Simulation summary

With the study of adsorption in HSE06+D4 (starting from r²SCAN's structures), we obtain for monoclinic MoNb$_2$Ti$_3$ (10$\bar{1}$) (space group P2$_1$/m, #11) an adsorption energy of O by HSE06+D4 of -3.10 eV.

With MS2, we obtain for tetragonal Al$_8$NiSc$_2$ (space group P4/mmm, #123) a density of 3.36 g/cm³ and a states at Fermi level of 0.29 per eV per atom.

Calculations on Sc3Co (space group Cmcm) (no spin) with DFT-r2SCAN yield a density of 3.97 g/cm³, a cohesive energy of 4.31 eV/atom and a states at Fermi level of 1.421 per eV per atom.

With r²SCANh, we obtain for triclinic Ca$_{16}$Ge$_{15}$O$_{48}$Sb (space group P$\bar{1}$, #2) a formation energy of -2.4 eV/atom.

Calculations on monoclinic H$_2$O$_5$V$_2$ (space group C2/m, #12) with DFT-HSE06 yield a calculated least direct gap of 2.54 eV.

With DFT-HSE06, we obtain for Hf3ZrO8 (space group P-1) a calculated least direct gap of 5.58 eV and a calculated band gap with spin-orbit coupling of 5.51 eV.

Calculations on orthorhombic CuTi$_5$ (space group Cmmm, #65) with DFT-r2SCAN yield a largest atomic moment of 1.16 μB, a magnetisation of 0.00 T, a size of the spin polarisation at Fermi level of 0.00 % and a lead of parallel spins over the best other order of -31 meV per magnetic atom.

With DFT-r2SCAN, we obtain for antiperovskite InNNd$_3$ (space group Pm$\bar{3}$m, #221) (remark: 4f moments left out) a net magnetic moment of 0.0 μB/atom.

Calculations on orthorhombic Ce$_2$N$_3$Ni (space group Immm, #71) with DFT-r2SCAN yield a net magnetic moment of 0.0 μB/atom.

Calculations on LiSc2GaO (space group P4/mmm) with DFT-r2SCAN yield a density of 4.08 g/cm³, an energy above competing phases of -32 meV/atom, a cohesive energy of 4.71 eV/atom and a states at Fermi level of 0.18 per eV per atom.

Calculations on tetragonal FeNi$_4$Zn$_3$ (001) (space group P4/mmm, #123) with RPBE yield an adsorption energy of H by RPBE of -0.25 eV.

With DFT-r2SCAN, we obtain for NaGaSe2 (space group Pna21) a formation energy of -1.0 eV/atom.

With DFT-r2SCAN, we obtain for cubic AsBa$_2$HoO$_6$ (space group Fm$\bar{3}$m, #225) an energy of the cheapest swap of two unlike atoms of 3.13 eV.

With DFT-r2SCAN, we obtain for SrCeIr4Ge4 (space group P4/mmm) a formation energy of -0.8 eV/atom.

With DFT-r2SCAN, we obtain for orthorhombic HfO$_5$Sc$_2$ (space group Cmcm, #63) a volume of 13 Å³/atom.

With DFT-PBEsol, we obtain for the (211) surface of Sc2GaAl (space group Fm-3m) a surface energy of 1.4 J/m2.

With DFT-r2SCAN, we obtain for tetragonal CoCuSn$_2$Zr$_2$ (space group P$\bar{4}$m2, #115) a density of 7.75 g/cm³, an energy above competing phases of -79 meV/atom and a cohesive energy of 4.95 eV/atom.

Calculations on tetragonal Ba$_2$F$_6$Mg (space group I4/mmm, #139) with DFT-HSE06 yield a calculated least direct gap of 9.03 eV.

Calculations on ZnTe (space group F-43m) with an optimally tuned hybrid (PBE-based) yield a tuned share of exact exchange at short range of 31.0 % and a spread of the Wannier function that it's tuned on of 3.54 Å².

With DFT (LDA), we obtain for tetragonal BeSe$_4$Zn$_3$ (space group I$\bar{4}$2m, #121) a bulk modulus of 74 GPa.

Calculations on the (001) surface of K2Pt3Te4 (space group Fmmm) with RPBE (remark: relaxed again to a c axis 12% longer than its try's) yield an adsorption energy of OOH by RPBE of 4.19 eV.

With DFT-r2SCAN, we obtain for cubic AgCo$_3$N (space group Pm$\bar{3}$m, #221) a net magnetic moment of 1.0 μB/atom.

With r²SCAN+rVV10, we obtain for Y2C electride (space group R-3m) a calculated band gap of 0.0 eV. Measurements on Y2C (R-3m) find a band gap of 0 eV (metallic, no gap).

Calculations on orthorhombic Li$_2$O$_6$TeTi (space group Pnn2, #34) with DFT-r2SCAN yield a formation energy of -2.2 eV/atom.

Calculations on the (110) surface of zinc-blende HgSe (space group F-43m) with r²SCAN+rVV10 yield an ionization energy of 5.5 eV. As measured, HgSe (F-43m) has an ionisation energy of 5.8 eV (photoelectric threshold).

Calculations on Zr2Se2S (space group C2/m) with DFT-r2SCAN yield a formation energy of -1.7 eV/atom.

With PBE0, we obtain for triclinic NiO$_{32}$Sn$_3$Zr$_{12}$ (space group P1, #1) a calculated band gap of 3.5 eV.

With r²SCAN+rVV10, we obtain for rhombohedral As$_2$CdSn$_2$ (01$\bar{1}$5) (space group R$\bar{3}$m, #166) a surface energy of 0.6 J/m2.

With DFT-r2SCAN, we obtain for hexagonal pentatitanium trisilicide (10$\bar{1}$0) (space group P6$_3$/mcm, #193) a surface energy of 2.4 J/m2.

With DFT-r2SCAN, we obtain for Ruddlesden–Popper O$_{10}$Sr$_4$Ti$_3$ an electronic permittivity by r2SCAN of 5.09. Measurements on it find an electronic permittivity of 4.7 (powder, infrared reflectivity fit).

With DFT-r2SCAN, we obtain for orthorhombic GdZn$_3$ (112) (space group Pnma, #62) a surface energy of 1.2 J/m2.

With DFT-r2SCAN, we obtain for Ni2Pt (space group I41/amd) a density of 14.04 g/cm³, an energy above competing phases of 5 meV/atom, a cohesive energy of 5.09 eV/atom and a states at Fermi level of 1.20 per eV per atom.